Li2CdSnS4 (Pmn21): calculated and measured properties

### Volume
| source | value | notes |
|---|---|---|
| PET-MAD-S 1.6 (machine-learned potential) | 22.83 Å³/atom | calculated |
| DFT-PBEsol | 22.34 Å³/atom | calculated |
| r2SCAN+rVV10 | 22.45 Å³/atom | calculated |
| PET-OMAD-S (machine-learned potential) | 22.34 Å³/atom | calculated |
| HSEsol | 22.18 Å³/atom | calculated |
| DFT-PBE | 23.39 Å³/atom | calculated |
| DFT-HSE06 | 22.85 Å³/atom | calculated |
| SevenNet-0 (machine-learned potential) | 23.46 Å³/atom | calculated |
| DFT-r2SCAN | 22.83 Å³/atom | calculated |
| HSE06+D3 | 21.55 Å³/atom | calculated |
| expt. | 22.48 Å³/atom | 296 K, diffraction |

### Band gap
| source | value | notes |
|---|---|---|
| DFT-r2SCAN | 2.47 eV | calculated |
| DFT-HSE06 | 3.07 eV | calculated |
| DFT-PBEsol | 1.92 eV | calculated |
| G0W0 with spin-orbit coupling | 3.65 eV | calculated |
| DFT (LDA) | 1.84 eV | calculated |
| mBJ | 3.16 eV | calculated |
| PBE0@PBE | 3.74 eV | calculated |
| rev-vdW-DF2 | 2.01 eV | calculated |
| HSEsol | 3.01 eV | calculated |
| QSGW with the vertex | 3.84 eV | calculated |
| an optimally tuned hybrid with spin-orbit coupling | 3.79 eV | calculated |
| DFT-PBE | 1.92 eV | calculated |
| revPBE | 2.16 eV | calculated |
| DD-RSH-CAM with spin-orbit coupling | 3.86 eV | calculated |
| expt. | 3.26 eV | powder, diffuse reflectance |